Crystal; Symmetry; Case; Theory; Theoretical smallest direct gap [eV]; expt.
wurtzite CdSe; P63mc; (11-20) facet, film 4.3 angstroms in thickness; HSE06@PBE; 2.968; bulk CdSe (P63mc): band gap 1.7 eV (300 K)
fluorite CdF2; Fm-3m; (1 1 1) facet, film 6.2 angstroms in thickness; rVV10; 3.376; bulk CdF2 (Fm-3m): smallest direct gap 8.7 eV
cubic ZnTe; -; (1 1 0) facet, film 19.3 angstroms in thickness; HSE06@PBE; 2.452; bulk ZnTe (F-43m): band gap 2.26 eV (bulk)
BiSbSe2Te; R3m; 2D form, 1 monolayer; r2SCAN+D3(BJ); 1.382; bulk BiSbSe2Te (alloy, R-3m): band gap 0.26 eV (5 K, onset of infrared transmittance)